DFT results

formula  system  method  lowest q = 0 optical phonon frequency ν_opt (minus sign if imaginary) [cm^-1]  ε∞ (isotropic average)  mean long-wavelength refractive index  measured
K2NiF4-type Sr2TiO4  applied [110]–[001] shear of +2.4%  PBEsol  112.8  5.030  2.243  unstrained Sr2TiO4 (I4/mmm): electronic permittivity = 4.5 (powder, infrared reflectivity fit)